Computed values

Fe2Pd2Ni5 [C2/m], (010) plane strained biaxially by +3%, remaining dimensions unchanged by r²SCAN -> density of states within about 0.2 eV of the Fermi level 0.707 states/eV per atom, spin polarisation near the Fermi level -60.97 %, largest spin moment on one atom 3.304 μB, energy relative to the unstrained cell 25.68 meV/atom, mean in-plane stress, positive in tension 10.62 GPa
gamma-TiAl by PET-OMat-S (machine-learned potential) -> energy of formation -0.4 eV/atom; vs measured: formation enthalpy = -72.7 kJ/mol